1. SnPb7Se3Te5 (space group P1, no. 1): hybrid DFT (HSE06) calculated widest gap near the Fermi level 0.461 eV, calculated gap between filled and empty levels 0.461 eV
2. indium gallium aluminum arsenide (In2Ga3AlAs6) (space group P2, no. 3), Sn at the Ga position (Sn_Ga) (site 1 of 2), 1 out of 6: DFT (r2SCAN) calculated widest gap near the Fermi level 0.451 eV, calculated gap between filled and empty levels 0.000 eV
3. Ga7InTe3Se5 (space group P3m1, no. 156): DD-RSH-CAM calculated widest gap near the Fermi level 1.330 eV, calculated gap between filled and empty levels 1.330 eV
4. columbite titania: HLE17 calculated widest gap near the Fermi level 2.639 eV, calculated gap between filled and empty levels 2.639 eV [expt.: TiO2 (Pbcn): band gap = 3.18 eV (powder, nanostructure, valence-loss EELS and UV-VIS diffuse reflectance)]
5. platinum lead bismuth iodide (PtPbBi6I12) (space group R-3, no. 148): r²SCAN50 calculated widest gap near the Fermi level 3.770 eV, calculated gap between filled and empty levels 3.770 eV
6. indium gallium aluminum phosphide (In2Ga3Al2P7) (space group R3m, no. 160), Tl at the In position (Tl_In) (site 1 of 2), doped with 25% thallium: r²SCAN50 calculated widest gap near the Fermi level 3.863 eV, calculated gap between filled and empty levels 3.863 eV
7. TlLi2SbBr6 (space group R-3, no. 148), I at the Br position (I_Br), 1 out of 18: DFT (r2SCAN) calculated widest gap near the Fermi level 2.653 eV, calculated gap between filled and empty levels 2.653 eV
8. LiK2BO3 (space group C2, no. 5): DSH calculated widest gap near the Fermi level 8.213 eV, calculated gap between filled and empty levels 8.213 eV
9. potassium silver ruthenium chloride (KAgRuCl6) (space group P312, no. 149), Se at the Cl position (Se_Cl), doped with 5.56% selenium: hybrid DFT (HSE06) (remark: doubtful) calculated widest gap near the Fermi level 0.846 eV
10. ordered Ga0.75Al0.25N (space group R3m, no. 160), As at the N position (As_N) (site 4 of 4), 1 out of 16: hybrid DFT (HSE06) calculated widest gap near the Fermi level 1.857 eV, calculated gap between filled and empty levels 1.857 eV [expt.: Ga0.75Al0.25N (alloy): optical gap = 4.2 eV (film, nanostructure, 10 K, approximate absorption edge, waveguide layer in GaN quantum dot heterostructure, photoluminescence excitation)]
11. chalcopyrite silver aluminum disulfide, vanadium at the Al position, 1 out of 8: DFT (r2SCAN) calculated widest gap near the Fermi level 1.304 eV, calculated gap between filled and empty levels 1.304 eV [expt.: undoped AgAlS2 (I-42d): band gap = 3.13 eV (single crystal, room-temperature gap)]
12. silver thallium aluminum sulfide (Ag2TlAlS4) (space group I-4, no. 82): MS-PBEl calculated widest gap near the Fermi level 1.558 eV, calculated gap between filled and empty levels 0.803 eV
13. ordered Mg0.25Cd0.75Te (space group Pmm2, no. 25), I at the Te position (I_Te) (next to 4 Cd), doped with 25% iodine: hybrid DFT (HSE06) calculated widest gap near the Fermi level 1.522 eV, calculated gap between filled and empty levels 0.000 eV
14. ScLuS2Br2, neutral vacant Lu site (Va_Lu) in a sheet, 36-site supercell: HISS calculated widest gap near the Fermi level 1.939 eV, largest spin moment on one atom 0.722 μB
15. niobium molybdenum oxide (Nb2MoO8) (space group P1, no. 1), Sn at the Nb position (Sn_Nb) (site 2 of 2), 1 out of 6: hybrid DFT (HSE06) calculated widest gap near the Fermi level 2.533 eV, calculated gap between filled and empty levels 0.000 eV, net spin moment of the cell 1 μB, largest spin moment on one atom 0.393 μB
16. Ag2GeS3 (space group Cm, no. 8): hybrid DFT (HSE06) calculated widest gap near the Fermi level 1.703 eV, calculated gap between filled and empty levels 1.703 eV [expt.: Ag2GeS3 (Cmc21): optical gap = 2.04 eV (extrapolated as for an indirect gap, at an unstated temperature, by diffuse reflectance, on a polycrystalline sample)]